Computed values

In the lab, GaP (F-43m) shows an electron affinity of 3.8 eV.
Task: estimate the PBE+D3(BJ) result for the (10-10) surface of wurtzite GaP (P63mc) (16.8 Å film).
Answer: electron affinity (EA) 3.8 eV

Q: What does PBEsol give for a (100)-oriented GaAl2N3 surface (Cmc2_1) (9.4 Å slab)?
A: The IP is 5.9 eV.

Task: estimate the PBE result for an antimony-for-silicon substitution (4-fold site) in ordered Ge0.5Si2.5N4 (R-3m) (1 out of 20).
Answer: total spin magnetic moment of the cell 0.926 μ_B and maximum local spin moment 0.190 μ_B

Q: What does PBE0@PBE give for a (100)-oriented ordered Ge0.5Si0.5O2 surface (Pmn2_1) (5.6 Å slab)?
A: The calculated smallest direct gap is 5.551 eV.

Task: estimate the r2SCAN result for a (010)-oriented Hf2CoNi3Si4 surface (Cm) (7.4 Å slab) (remark: doubtful: it includes the strain energy of another functional's geometry).
Answer: surface energy σ 2.4 J/m^2

Task: estimate the r2SCAN result for InAu3O2 (Pmma).
Answer: near-Fermi-level density of states (DOS, window half-width ≈ 0.4 eV) 0.155 states/eV per atom

Q: What does LDA give for a 2D sheet of Mo3S4Se2 (Cm) (layer count 1)?
A: The formation energy per atom is -0.9 eV per atom.

Q: What does PBEsol give for an arsenic-for-selenium substitution in Th2N2Se (I4/mmm) (1 out of 5) (remark: doubtful: the moment doesn't fit the electron count, so bands are partly filled on this k-mesh)?
A: The total spin magnetic moment of the cell is 0.552 μ_B and the maximum local spin moment is 0.234 μ_B.

Experiment gives unstrained AlAs (F-43m) a band gap of 2.16 eV.
Q: What does HSE06 give for AlAs (I-4m2) (under -1% of biaxial strain in the (001) plane)?
A: The calculated largest energy gap near the Fermi level is 2.027 eV and the calculated gap between the highest occupied and lowest unoccupied levels is 2.027 eV.

Q: What does LDA give for YIn2Ga9N12 (P1) (remark: doubtful: it includes the strain energy of another functional's geometry)?
A: The enthalpy of mixing ΔH_mix from the Pm end members InGa3N4 and YGa3N4 is 0.704 meV atom⁻¹.

Task: estimate the PBEsol result for HfNi2Si2 (I4/mmm).
Answer: atomic volume 13 Å3/atom

Q: What does PBE+rVV10L give for ordered W0.5Mo0.5Te2 (P2_1/m)?
A: The near-Fermi-level density of states (DOS, window half-width ≈ 0.4 eV) is 0.337 states/eV per atom.

Q: What does LDA give for Mn3Ir (P63/mmc)?
A: The atomic volume is 11 Å3/atom.

Q: What does rev-vdW-DF2 give for MoVTe4 (P-6m2)?
A: The near-Fermi-level density of states (DOS, window half-width ≈ 0.4 eV) is 0.364 states/eV per atom, the spin polarisation in the vicinity of the Fermi level is -17.75 % and the maximum local spin moment is 0.862 μ_B.

Task: estimate the r2SCAN+D3(BJ)-ATM result for a lanthanum-for-calcium substitution (5-fold site) in Ca2Mg4AsN3 (P1) (1 out of 6).
Answer: calculated largest energy gap near the Fermi level 0.287 eV and calculated gap between the highest occupied and lowest unoccupied levels 0.201 eV

Task: estimate the r2SCAN result for neutral antisite magnesium on the cadmium sublattice in Mg2CdZnO4 (Cm) (32 atoms/cell).
Answer: calculated largest energy gap near the Fermi level 1.833 eV and calculated gap between the highest occupied and lowest unoccupied levels 1.833 eV

As measured, bulk YNbO4 (monoclinic fergusonite, C2/c) has a band gap of 4.56 eV (powder, 300 K, diffuse reflectance).
Task: estimate the PBE0@PBE result for the (001) surface of YNbO4 (P2/c) (10.5 Å film).
Answer: calculated smallest direct gap 6.336 eV

Task: estimate the PBEsol result for Hf2NbTi2C5 (Imm2).
Answer: near-Fermi-level density of states (DOS, window half-width ≈ 0.2 eV) 0.220 states/eV per atom

Task: estimate the PBE result for RuCoAl4 (R-3m).
Answer: near-Fermi-level density of states (DOS, window half-width ≈ 0.2 eV) 0.508 states/eV per atom

Task: estimate the PW91 result for neutral antisite tin on the germanium sublattice (next to 2 Ge and 2 Sn) in ordered Sn0.25Ge0.75 (Fmm2) (32 atoms/cell).
Answer: near-Fermi-level density of states (DOS, window half-width ≈ 0.4 eV) 0.104 states/eV per atom

Task: estimate the RPBE result for a (11-20)-oriented Ge2SiC surface (P3m1) (9.0 Å slab).
Answer: electron affinity (EA) 4.4 eV

Q: What does PET-OMat-S (machine-learned potential) give for a (100)-oriented Ni2Cu surface (I4/mmm) (4.9 Å slab)?
A: The surface energy σ is 2.2 J/m^2.

Task: estimate the PBEsol result for δ-TiH2 (Fm-3m).
Answer: near-Fermi-level density of states (DOS, window half-width ≈ 0.2 eV) 0.580 states/eV per atom and ⟨v_F⟩ 1.916 10⁵ m/s

Task: estimate the PBE+D3 result for a germanium-for-aluminum substitution in ordered Ga0.5Al0.5N (Pmc2_1) (1 out of 8).
Answer: calculated largest energy gap near the Fermi level 2.565 eV and calculated gap between the highest occupied and lowest unoccupied levels 0.000 eV

Task: estimate the LDA result for a (10-10)-oriented CaGa2 surface (P6_3/mmc) (15.7 Å slab).
Answer: near-Fermi-level density of states (DOS, window half-width ≈ 0.2 eV) 0.518 states/eV per atom

Task: estimate the PBEsol result for a (100)-oriented Pd4ZnAl surface (Pmn2_1) (4.1 Å slab).
Answer: surface energy σ 1.7 J/m^2

Q: What does PBEsol give for a (010)-oriented InSn surface (C2/m) (8.5 Å slab)?
A: The surface energy σ is 0.5 J/m^2.

Q: What does PBE give for neutral antisite lithium on the tantalum sublattice in ferroelectric LiTaO3 (40-atom host supercell, chemical potentials taken from the elemental phases)?
A: The formation enthalpy is 13.3 eV.

Q: What does vdW-DF-C09 give for a neutral interstitial fluorine atom in PbS (P6_3mc) (36-atom simulation cell, Pb-rich chemical potentials) (remark: doubtful: this method may have relaxed the cell to another structure than the given one)?
A: The formation enthalpy is -2.6 eV.

Task: estimate the PW91 result for a (001)-oriented Au surface (Im-3m) (11.6 Å slab).
Answer: near-Fermi-level density of states (DOS, window half-width ≈ 0.2 eV) 0.288 states/eV per atom

In experiments on InSb (zincblende, F-43m), the band gap is 0.17 eV (300 K).
Q: What does PW91 give for InSb (Pmmn)?
A: The calculated band gap E_g is 0.0 eV.

Q: What does LDA give for a (010)-oriented PtPdSe2S2 surface (P2_1/c) (5.6 Å slab)?
A: The surface energy σ is 1.0 J/m^2.